DFT results

Formula & Symmetry & Theory & Result & experiment \\
\hline
tetragonal ruthenium platinum titanium silicide Ru3PtTiSi5 & P4mm & r2SCAN meta-GGA & theoretical VBM–CBM gap 0.00 eV & - \\
hexagonal MnSe (manganese selenide) & P6_3/mmc & HSEsol & theoretical smallest direct gap 2.317 eV; maximum local spin moment 4.340 μ_B & MnSe (F-43m): band gap 3.4 eV (film) \\